DFT results

GGA-PBE run on orthorhombic TiTaW2(010) surface (No. 35), 6.8 Å film finished: vacuum work function = 4.77 eV
GGA-PBE run on hexagonal Zr3Ti2Si3 (No. 193), Si_i^0 defect, 32-atom cell, from the pure elements finished: ΔEf = 0.37 eV
r²SCAN run on tetragonal RuIrCo3(110) surface (No. 107), 7.4 Å film finished: average DOS within approximately ±0.2 eV of the Fermi level = 1.078 states/eV per atom, DOS spin polarization near EF = -16.92 %, maximum spin magnetic moment on a single atom = 2.032 μ_B
MACE-MPA-0 (machine-learned potential) run on rhombohedral NiFe(11-20) surface (No. 166), 8.8 Å film finished: E_surf = 2.50 J/m2
MACE-MPA-0 (machine-learned potential) run on monoclinic BaNi2As2(001) surface (No. 12), 3.9 Å film finished: E_surf = 0.57 J/m2
GGA-PBE run on Cd2Zn2S3Te (P3m1), Sb substituting for Te, 1 in 4 (remark: doubtful: the moment doesn't fit the electron count, so bands are partly filled on this k-mesh) finished: total magnetic moment per cell = 0.670 μ_B, maximum spin magnetic moment on a single atom = 0.144 μ_B
PBE+D3 run on wurtzite ZnS (P63mc), (10-10) surface, 6.6 Å film finished: VBM depth below vacuum = 5.92 eV [lab value: ZnS (phase not stated): ionisation energy 7.5 eV]
GGA-PBEsol run on orthorhombic Ga3Al2AsSb4 (No. 44) finished: S-wave velocity of the polycrystalline material = 2.527 km/s, θD from elastic constants = 276.9 K
GGA-PBE run on bcc Fe(001) surface (No. 229), 14.2 Å film finished: DOS spin polarization near EF = -0.94 %, maximum spin magnetic moment on a single atom = 2.932 μ_B
r2SCAN+rVV10 run on monoclinic InGaSe2 (No. 8), ultrathin sheet, 2 layers finished: cleavage energy = 0.37 J/m2
PET-OMat-S (machine-learned potential) run on monoclinic CoNiGeSi(100) surface (No. 4), 13.7 Å film finished: E_surf = 1.09 J/m2
GGA-PBEsol run on orthorhombic perovskite NaSbO3(100) surface, 5.5 Å film finished: calculated band-gap energy = 1.26 eV [lab value: bulk NaSbO3 (ilmenite, R-3): band gap 3.6 eV]
GGA-PBEsol run on CsCl-type BeCo, As_Be defect, 1 in 16 finished: energy of substitution = -0.34 eV
GGA-PBE run on GaP finished: V/N = 21.3 Å3/atom [lab value: volume 20.24 Å³/atom (diffraction)]
r²SCAN run on TiP-type HfAs(11-20) surface, 5.6 Å film (remark: doubtful: it includes the strain energy of another functional's geometry) finished: E_surf = 1.58 J/m2
rev-vdW-DF2 run on eta-Hf3N2 (R-3m), (11-20) surface, 11.2 Å film (remark: doubtful: it includes the strain energy of another functional's geometry) finished: E_surf = 2.82 J/m2
PBE0 run on rhombohedral Ge4SnSiN8 (No. 160) finished: calculated widest DOS gap near the Fermi level EF = 3.369 eV, calculated energy separation between the highest filled and lowest empty states = 3.369 eV
HSEsol run on Li2MgPb (P63/mmc), (0001) surface, 13.0 Å film finished: calculated band-gap energy = 0.00 eV
GGA-PBEsol run on AlH3 (Pnnm), (001) surface, 8.6 Å film finished: conduction band minimum below the vacuum level = 3.58 eV
GGA-PBEsol run on orthorhombic Fe2Co2PtNi(010) surface (No. 38), 5.5 Å film finished: net magnetic moment μ = 1.77 μB per atom
r²SCAN run on orthorhombic TiGeSi (No. 43) finished: average DOS within approximately ±0.4 eV of the Fermi level = 0.340 states/eV per atom
PBE0 run on hexagonal BaTiO3 (P63/mmc), neutral Ti interstitial, 30-atom cell (remark: doubtful: the moment doesn't fit the electron count, so bands are partly filled on this k-mesh) finished: calculated widest DOS gap near the Fermi level EF = 1.436 eV, calculated energy separation between the highest filled and lowest empty states = 0.000 eV, total magnetic moment per cell = 1.5 μ_B, maximum spin magnetic moment on a single atom = 1.239 μ_B [lab value: undoped BaTiO3 (tetragonal, P4mm): band gap 3.3 eV]
r²SCAN run on orthorhombic InI (No. 63), ultrathin sheet, 3 layers finished: VBM depth below vacuum = 4.89 eV
GGA-PBEsol run on Hf3TeSe2S3, ultrathin sheet finished: conduction band minimum below the vacuum level = 5.08 eV